First-principles data

* In5Ga3N8 (P-4, #81): MACE-MPA-0 (machine-learned potential) mean atomic volume 14.3 Å³ per atom
* Mg2CdZnO4 (P4/mmm, #123), sodium incorporated on the magnesium sublattice (Na_Mg), 1 in 8: PBE length of lattice vector a 4.472 Å, c 4.429 Å, average distance from the impurity site to the 6 nearest atoms 2.383 Å, relative variation of the volume per atom 0.146 %
* antifluorite disodium telluride (110) surface, 7.8 Å film: PBE electron affinity 2.72 eV
* Li6MgF8 (Fm-3m): B3LYP calculated widest band gap in the vicinity of the Fermi level 11.10 eV, calculated energy gap between occupied and unoccupied states 11.10 eV
* PtPdF8 (100) surface (C2, #5), 13.5 Å film: LDA calculated band gap 0.00 eV
* K2NaCl3 (P-3m1, #164), selenium incorporated on the chlorine sublattice (Se_Cl) (next to 6 K), under +1.5% of biaxial strain in the (0001) plane ({111} on the underlying cubic axes), 8.33% Se: BLYP total spin magnetic moment of the cell 1 μ_B, highest spin magnetic moment among all atomic sites 0.693 μ_B
* YScInN3 (110) surface (I4mm, #107), 7.0 Å film: LDA (remark: doubtful: it includes the strain energy of another functional's geometry) surface energy γ 1.19 J m-2
* elemental ruthenium, neutral hydrogen interstitial defect (H_i), 36-atom cell: r2SCAN largest displacement of a host atom 0.037 Å
* SnSi5Ge6 (P3m1), In substituting for Sn, 1 in 4: r2SCAN length of lattice vector a 3.960 Å, c 19.83 Å, average distance from the impurity site to the 4 nearest atoms 2.557 Å, relative variation of the volume per atom -0.352 %
* GeSi2 (P-1), neutral Ge-on-Si antisite (site 4 of 4), 24-atom cell: PBE mean radial shift ⟨Δr⟩ of the defect's first neighbours (negative if inward) 0.037 Å, largest displacement of a host atom 0.043 Å
* Cu4BiSb3S8 (Pm, #6): LDA electron band mass 0.56 m0
* Li11Mg (P-6m2, #187), neutral vacant lithium site (Va_Li) (site 2 of 6), 48-atom cell: PBE electronic DOS in a window of about ±0.4 eV centered on the Fermi energy 0.457 states/eV per atom
* InAlAs2 (P3m1), (11-20) surface, 8.3 Å film: r2SCAN electron affinity 3.73 eV
* B2 IrAl (110) surface (Pm-3m, #221), 6.3 Å film: PBE (remark: doubtful: it includes the strain energy of another functional's geometry) surface energy γ 1.98 J m-2
* Ti5Ga3 (P63/mcm, #193), zinc incorporated on the gallium sublattice (Zn_Ga), 16.7% Zn: PBE electronic DOS in a window of about ±0.4 eV centered on the Fermi energy 1.069 states/eV per atom
* Mo (Im-3m), (110) surface, 8.9 Å film: r2SCAN workfunction 4.65 eV [measured: work function = 4.95 eV ((110) face)]
* indium(II) selenide (R3m, #160), two-dimensional (2D) nanosheet, 2 layers: PBE+D3(BJ) electron band mass 0.15 m0
* Hf2ZrS5Te, sheet: PBE electron affinity 5.03 eV
* spinel Sc2MnSe4, neutral vacant scandium site (Va_Sc), 28-atom cell: r2SCAN total spin magnetic moment of the cell 17 μ_B, highest spin magnetic moment among all atomic sites 4.310 μ_B
* CrFeB2 (010) surface (Pmc21, #26), 8.1 Å film: PBEsol electronic DOS in a window of about ±0.2 eV centered on the Fermi energy 0.685 states/eV per atom, near-EF spin polarization 23.32 %, highest spin magnetic moment among all atomic sites 1.503 μ_B
* zinc-blende SiGe: r2SCAN calculated widest band gap in the vicinity of the Fermi level 0.784 eV, calculated energy gap between occupied and unoccupied states 0.784 eV [measured: Si0.5Ge0.5 (alloy, amorphous): optical gap = 1.43 eV (film, hydrogenated a-Si,Ge:H, about 50 at.% Ge, magnetron sputtered, Tauc plot)]
* MgZn2S2Se (P3m1, #156), neutral selenium self-interstitial (Se_i), 24-atom cell, from the pure elements: PBEsol ΔEf 2.14 eV
* TiCoSi (001) surface (Pnma, #62), 10.3 Å film: PBE workfunction 3.74 eV
* rhombohedral germanium(II) telluride (11-20) surface, 16.6 Å film: PBEsol VBM depth below vacuum 4.68 eV
* GeSiO4 (C2221, #20), nitrogen incorporated on the oxygen sublattice (N_O) (site 1 of 2), 12.5% N: PBEsol total spin magnetic moment of the cell 1 μ_B, highest spin magnetic moment among all atomic sites 0.541 μ_B
* GaAlSb2 (R3m, #160), neutral vacant antimony site (Va_Sb) (next to 3 Al and 1 Ga), 28-atom cell, from the pure elements: PBEsol (remark: doubtful) ΔEf 3.24 eV
* MgHgS2 (R3m), N substituting for S (next to 1 Hg and 3 Mg), under +1.5% of biaxial strain in the (0001) plane ({111} on the underlying cubic axes), 25% N: r2SCAN (remark: doubtful: differences from other cells or methods may come from unequal k-meshes, smearings or other settings) highest spin magnetic moment among all atomic sites 0.615 μ_B
* GaAlAsSb (P3m1, #156): r2SCAN+D3(BJ) mean atomic volume 25.5 Å³ per atom
* SnSi3C4 (11-20) surface (P3m1, #156), 6.4 Å film: LDA VBM depth below vacuum 5.39 eV
* strontium tin oxide (R-3, #148), indium incorporated on the tin sublattice (In_Sn), 1 in 6: AM05 total spin magnetic moment of the cell 1 μ_B, highest spin magnetic moment among all atomic sites 0.154 μ_B
* B1 aluminium nitride (001) surface, 14.2 Å film: r2SCAN+rVV10 VBM depth below vacuum 4.93 eV [measured: AlN (P63mc): ionisation energy = 9.5 eV (air-exposed epitaxial film, unchanged after sputter and anneal, synchrotron ARUPS)]
* Ti2MoAl (110) surface (Fm-3m, #225), 4.4 Å film: MACE-MPA-0 (machine-learned potential) surface energy γ 1.85 J m-2